Computed values

Formula & Space group & System & Theory & Remark & Result & experiment \\
\hline
monoclinic ordered Ta0.5Nb0.5N & Pm, No. 6 & +1% uniaxial strain parallel to [100] & r²SCAN & - & a 5.273 Å; b 2.908 Å; c 9.010 Å; volumetric mass density 10.88 g/cm³; average nearest-neighbor distance ⟨dNN⟩ 2.081 Å; shortest Nb nearest-neighbour distance 2.172 Å & - \\
orthorhombic Fe2Pt2PdNi3 & Pmm2, No. 25 & -3% uniaxial strain parallel to [001] & PBEsol & - & a 3.675 Å; b 3.748 Å; c 7.212 Å; volumetric mass density 13.11 g/cm³; average nearest-neighbor distance ⟨dNN⟩ 2.545 Å; shortest Ni nearest-neighbour distance 2.523 Å & - \\
orthorhombic CoNi3Si8 & Cmmm, No. 65 & -0.8% uniaxial strain parallel to [010] & PBEsol & - & a 7.594 Å; b 10.61 Å; c 3.800 Å; volumetric mass density 4.985 g/cm³; average nearest-neighbor distance ⟨dNN⟩ 2.300 Å; shortest Ni nearest-neighbour distance 2.310 Å & - \\
Sr2RuSnO6 & I4/m & - & PBE & not the ground state & a 5.676 Å; c 8.195 Å; volumetric mass density 6.177 g/cm³; average nearest-neighbor distance ⟨dNN⟩ 2.132 Å; shortest O nearest-neighbour distance 1.985 Å; largest O–ligand distance in the first coordination shell 2.113 Å & - \\
trigonal ordered WSe0.5Te1.5 & P3m1, No. 156 & -3% uniaxial strain parallel to [1-100] & rev-vdW-DF2 & - & a 3.403 Å; c 13.94 Å; volumetric mass density 9.683 g/cm³; average nearest-neighbor distance ⟨dNN⟩ 2.657 Å; shortest Te nearest-neighbour distance 2.708 Å; largest Te–ligand distance in the first coordination shell 2.736 Å & - \\
ordered MoSe0.5S1.5 & - & ultrathin sheet, uniaxial strain of -1.2% parallel to the shortest primitive vector & PBEsol & - & a 3.133 Å; b 5.502 Å; average nearest-neighbor distance ⟨dNN⟩ 2.406 Å; distance between the outermost atomic planes 3.282 Å; shortest Mo nearest-neighbour distance 2.383 Å; largest Mo–ligand distance in the first coordination shell 2.520 Å & - \\
orthorhombic TiW7 & Cmmm, No. 65 & - & r²SCAN & - & a 3.167 Å; b 4.491 Å; c 17.91 Å; volumetric mass density 17.40 g/cm³; average nearest-neighbor distance ⟨dNN⟩ 2.736 Å & - \\
trigonal lutetium trifluoride & P-3m1, No. 164 & -2.4% uniaxial strain parallel to [0001] & PBE & doubtful & a 3.882 Å; c 4.150 Å; average nearest-neighbor distance ⟨dNN⟩ 2.180 Å; shortest Lu nearest-neighbour distance 2.075 Å; largest Lu–ligand distance in the first coordination shell 2.285 Å & - \\
hexagonal magnesium sulphide & P6_3mc, No. 186 & -2% (0001) biaxial strain & PBEsol & - & a 3.923 Å; c 26.47 Å; volumetric mass density 2.123 g/cm³; average nearest-neighbor distance ⟨dNN⟩ 2.425 Å; shortest Mg nearest-neighbour distance 2.423 Å; largest Mg–ligand distance in the first coordination shell 2.443 Å & unstrained MgS (cubic, Fm-3m): density 2.68 g/cm³ (theoretical density) \\
trigonal WZrS3Se & P3m1, No. 156 & at 6 GPa & rev-vdW-DF2 & - & a 3.386 Å; c 11.31 Å; volumetric mass density 6.662 g/cm³; average nearest-neighbor distance ⟨dNN⟩ 2.490 Å; shortest W nearest-neighbour distance 2.424 Å; largest W–ligand distance in the first coordination shell 2.566 Å & - \\
In3AlN3P & Pm & - & PBEsol & - & a 5.754 Å; b 3.536 Å; c 6.349 Å; volumetric mass density 5.713 g/cm³; average nearest-neighbor distance ⟨dNN⟩ 2.097 Å; conventional-cell β 90.63 ° & - \\
monoclinic MoReTe4 & C2/m, No. 12 & -2.4% uniaxial strain parallel to [010] & rev-vdW-DF2 & - & a 29.51 Å; b 3.335 Å; c 6.308 Å; volumetric mass density 8.627 g/cm³; average nearest-neighbor distance ⟨dNN⟩ 2.704 Å; shortest Re nearest-neighbour distance 2.659 Å & - \\
orthorhombic PdNiAg2 & Pmmm, No. 47 & -0.8% (010) biaxial strain & PBE & - & a 2.777 Å; b 3.984 Å; c 5.548 Å; volumetric mass density 10.30 g/cm³; average nearest-neighbor distance ⟨dNN⟩ 2.732 Å; shortest Ag nearest-neighbour distance 2.690 Å & - \\
monoclinic ordered Ta0.6Nb0.4C & C2/m, No. 12 & +2% (001) biaxial strain & PBEsol & - & a 10.64 Å; b 3.204 Å; c 7.651 Å; volumetric mass density 11.58 g/cm³; average nearest-neighbor distance ⟨dNN⟩ 2.215 Å; shortest Ta nearest-neighbour distance 2.205 Å & - \\
tetragonal sodium tantalum oxide & P4/mbm, No. 127 & at 8 GPa & LDA & - & a 5.311 Å; c 3.893 Å; volumetric mass density 7.619 g/cm³; average nearest-neighbor distance ⟨dNN⟩ 2.033 Å & NaTaO3 (Pnma) at ambient pressure: density 7.127 g/cm³ (single crystal); NaTaO3 (tetragonal perovskite, P4/mbm) at ambient pressure: a = 5.508, c = 3.882 Å (powder, sol-gel, 50 nm crystallites, X-ray diffraction) \\
monoclinic HfTiGe2O8 & Pm, No. 6 & +1.6% uniaxial strain parallel to [010] & PBEsol & - & a 6.017 Å; b 3.838 Å; c 8.798 Å; volumetric mass density 4.083 g/cm³; average nearest-neighbor distance ⟨dNN⟩ 1.814 Å; shortest O nearest-neighbour distance 1.744 Å & - \\
monoclinic Co2Ni2SiGe & Pm, No. 6 & +1.5% uniaxial strain parallel to [001] & PBEsol & - & a 4.924 Å; b 3.687 Å; c 7.202 Å; volumetric mass density 8.533 g/cm³; average nearest-neighbor distance ⟨dNN⟩ 2.308 Å; shortest Co nearest-neighbour distance 2.253 Å & - \\
monoclinic zinc metasilicate & Cm, No. 8 & - & r²SCAN & - & a 12.63 Å; b 2.777 Å; c 6.024 Å; volumetric mass density 4.591 g/cm³; average nearest-neighbor distance ⟨dNN⟩ 1.736 Å; conventional-cell β 104.3 ° & ZnSiO3 (amorphous): density 3.86 g/cm³ (glass) \\
Cd2ZnSSe2 & I-4m2 & - & PBE & - & a 4.195 Å; c 17.97 Å; volumetric mass density 5.045 g/cm³; average nearest-neighbor distance ⟨dNN⟩ 2.536 Å & - \\
Cd5S4Te & R3m & -0.75% uniaxial strain along [0001] & PBEsol & - & a 4.220 Å; c 51.41 Å; volumetric mass density 5.138 g/cm³; average nearest-neighbor distance ⟨dNN⟩ 2.545 Å; shortest Te nearest-neighbour distance 2.732 Å; largest Te–ligand distance in the first coordination shell 2.797 Å & - \\
trigonal MnFe2Ni9 & P-3m1, No. 164 & +3% (0001) biaxial strain & PBE & - & a 5.173 Å; c 6.052 Å; volumetric mass density 8.227 g/cm³; average nearest-neighbor distance ⟨dNN⟩ 2.498 Å; shortest Fe nearest-neighbour distance 2.499 Å; largest Fe–ligand distance in the first coordination shell 2.587 Å & - \\
cubic zirconium monosilicide & F-43m, No. 216 & at 12 GPa & PBEsol & - & a 5.724 Å; volumetric mass density 4.225 g/cm³; average nearest-neighbor distance ⟨dNN⟩ 2.479 Å; average of the 4 shortest interatomic distances from the Zr site 2.479 Å & ZrSi (orthorhombic) at ambient pressure: density 5.66 g/cm³ \\
hexagonal hafnium mononitride & P6_3/mmc, No. 194 & +3.6% uniaxial strain parallel to [0001] & PBEsol & - & a 3.097 Å; c 5.573 Å; volumetric mass density 13.81 g/cm³; average nearest-neighbor distance ⟨dNN⟩ 2.267 Å; shortest Hf nearest-neighbour distance 2.267 Å; largest Hf–ligand distance in the first coordination shell 2.267 Å & unstrained HfN (Fm-3m): density 13.8 g/cm³ \\
O3-sodium cobalt oxide & - & - & PBE & - & a 2.928 Å; c 15.60 Å; volumetric mass density 4.900 g/cm³; average nearest-neighbor distance ⟨dNN⟩ 2.050 Å; shortest O nearest-neighbour distance 1.953 Å; largest O–ligand distance in the first coordination shell 1.953 Å & a = 2.88, c = 15.58 Å (rhombohedral, ABCABC oxygen packing, powder) \\
LiNbO3-type magnesium metastannate & - & -1% uniaxial strain parallel to [0001] & PBEsol & - & a 5.268 Å; c 13.90 Å; volumetric mass density 5.694 g/cm³; average nearest-neighbor distance ⟨dNN⟩ 2.038 Å; shortest O nearest-neighbour distance 2.037 Å; largest O–ligand distance in the first coordination shell 2.172 Å & - \\
Ga3PSb2 & P3m1 & at 4.5 GPa & PBE & - & a 4.110 Å; c 20.42 Å; volumetric mass density 5.377 g/cm³; average nearest-neighbor distance ⟨dNN⟩ 2.489 Å; shortest Sb nearest-neighbour distance 2.565 Å; largest Sb–ligand distance in the first coordination shell 2.638 Å & - \\
orthorhombic Sr2LaMn3O7 & Pmmm, No. 47 & - & PBE+U & - & a 3.869 Å; b 4.109 Å; c 11.86 Å & - \\
stannite-type copper zinc tin sulfide & - & - & PBEsol & - & a 5.379 Å; c 10.78 Å; volumetric mass density 4.679 g/cm³; average nearest-neighbor distance ⟨dNN⟩ 2.305 Å & a = 5.434, c = 10.856 Å (single crystal, single-crystal diffraction), density 4.567 g/cm³ (kesterite, powder, X-ray density, X-ray diffraction) \\
spinel iron thioindate & - & - & PBEsol & - & a 10.50 Å; volumetric mass density 4.748 g/cm³; average nearest-neighbor distance ⟨dNN⟩ 2.378 Å; shortest Fe nearest-neighbour distance 2.281 Å; largest Fe–ligand distance in the first coordination shell 2.281 Å & a = 10.63 Å (spinel), density 4.59 g/cm³ (indite, given as specific gravity) \\
trigonal In3GaSe3S & P3m1, No. 156 & -1.2% (0001) biaxial strain & PBE+D3(BJ) & - & a 3.872 Å; c 16.53 Å; volumetric mass density 5.285 g/cm³; average nearest-neighbor distance ⟨dNN⟩ 2.572 Å; shortest In nearest-neighbour distance 2.534 Å; largest In–ligand distance in the first coordination shell 2.787 Å & - \\
monoclinic YLuSi2O7 & C2, No. 5 & +2.25% uniaxial strain parallel to [010] & PBEsol & - & a 6.755 Å; b 9.050 Å; c 4.686 Å; volumetric mass density 5.130 g/cm³; average nearest-neighbor distance ⟨dNN⟩ 1.744 Å; shortest Y nearest-neighbour distance 2.233 Å & - \\
hexagonal ordered Ge1.5Si1.5N4 & P-6, No. 174 & - & PBEsol & - & a 7.835 Å; c 2.995 Å; volumetric mass density 4.320 g/cm³; average nearest-neighbor distance ⟨dNN⟩ 1.766 Å & - \\